First-principles data

Compound & Space group & System & experiment & Functional & Remark & Total EPC strength λ & Electron MFP at 300 K [nm] \\
\hline
CaAl3Ge & Cm & on the lattice of CaGa3Ge & - & PBEsol & - & 0.433 & 7.925 \\
titanium nickel silicide TiNiSi4 & #123 & -1.6% (100) biaxial strain & - & PBEsol & - & 0.240 & 11.27 \\
Ca-Au compound Ca4Au & #221 & at the lattice parameters of Ca4Ni & - & r2SCAN & - & 0.224 & 11.27 \\
Ta4Mo & C2/m & - & - & r2SCAN & - & 0.694 & 4.212 \\
Sr-Ca-Zn-Ga compound SrCaZnGa & #216 & at the lattice parameters of SrCaMgGa & - & PBEsol & - & 0.673 & 3.998 \\
Zr-Pt compound Zr3Pt & #223 & at the lattice parameters of Ti3Pt & - & PBEsol & - & 0.695 & 3.249 \\
RuB2 & Pmmn & +0.5% biaxial strain in the (010) plane & unstrained RuB2 (Pmmn): electron–phonon coupling constant = 0.37 (polycrystal, by McMillan's formula, McMillan formula) & PBEsol & - & 0.404 & 7.764 \\
V-Cu-Ni compound V6CuNi & #200 & - & - & r2SCAN & doubtful & 1.810 & 0.786 \\
Ba-Sr-Cu-Ag compound BaSrCuAg & #216 & at the lattice parameters of BaSrPdAg & - & r2SCAN & - & 0.491 & 5.064 \\
Ti2SiGe3 & #5 & - & - & PBEsol & - & 0.277 & 11.47 \\
La2AuGe & Amm2 & on the lattice of La2RhGe & - & r2SCAN & - & 0.655 & 3.447 \\
tantalum zirconium carbide TaZr3C4 & #221 & at the lattice parameters of TaTi3C4 & - & PBEsol & - & 0.338 & 14.35 \\
Ti-Al compound Ti2Al & #63 & - & - & PBEsol & - & 0.463 & 2.699 \\
ScPtNiCu & Pmmm & - & - & r2SCAN & - & 0.120 & 27.06 \\
Y-Au compound YAu & #63 & - & - & PBEsol & - & 0.355 & 6.388 \\
copper gallium germanide CuGaGe & #216 & - & - & r2SCAN & - & 0.590 & 9.297 \\
cobalt nickel silicide Co3NiSi8 & #221 & +4.5% biaxial strain in (110), no Poisson relaxation & - & r2SCAN & - & 0.387 & 10.33 \\
Ti-Zr compound TiZr3 & #221 & - & - & PBEsol & - & 1.345 & 1.667 \\
Sr-Rh-Ni compound SrRhNi & #74 & at the lattice parameters of CaRhNi & - & PBEsol & - & 0.233 & 7.847 \\
Ru2Ni & C2/c & - & - & r2SCAN & - & 0.422 & 4.015 \\
Sr-Mg-Pt-Ga compound SrMgPt2Ga4 & #38 & - & - & r2SCAN & - & 0.500 & 7.046 \\
lanthanum scandium zirconium phosphide La2ScZrP4 & #10 & at the lattice parameters of Y2ScZrP4 & - & PBEsol & - & 0.207 & 13.89 \\
Ta-W compound TaW2 & #227 & at the lattice parameters of TaV2 & - & PBEsol & - & 1.526 & 1.731 \\
titanium vanadium niobium nitride TiVNb2N2 & #44 & at the lattice parameters of TiVMo2N2 & - & PBEsol & - & 0.692 & 2.474 \\